Calculated properties

Calculations on rock-salt SrSe (Fm-3m) (-2.4% uniaxial strain along [110], other dimensions held) with GW (G0W0@PBE) yield a calculated VBM–CBM gap of 3.33 eV. Measurements on unstrained SrSe (NaCl structure, Fm-3m) find a band gap of 3.81 eV (2 K, indirect, X-Gamma).
Calculations on ZrC2 (P6/mmm) (on the lattice of ZrB2) with PBEsol yield a density of states within about 0.2 eV of the Fermi energy of 0.311 states/eV per atom, a mean carrier speed at the Fermi energy of 8.186 10⁵ m/s, a free-carrier plasma energy averaged over all directions of 7.998 eV, a free-carrier plasma energy in the ab plane of 8.450 eV, an intraband plasma frequency ωp (E ∥ c) of 7.007 eV and a (ρλ)_avg over directions of 7.101 10⁻¹⁶ Ω m².
Calculations on Ti3NbC4 (Pm-3m) with PBEsol yield a polycrystalline shear wave velocity of 5.927 km s⁻¹ and a θD from elastic constants of 899.4 K.
Calculations on rock-salt KBr with LDA yield a calculated VBM–CBM gap of 4.31 eV. In experiments on KBr (Fm-3m), the band gap is 7.4 eV.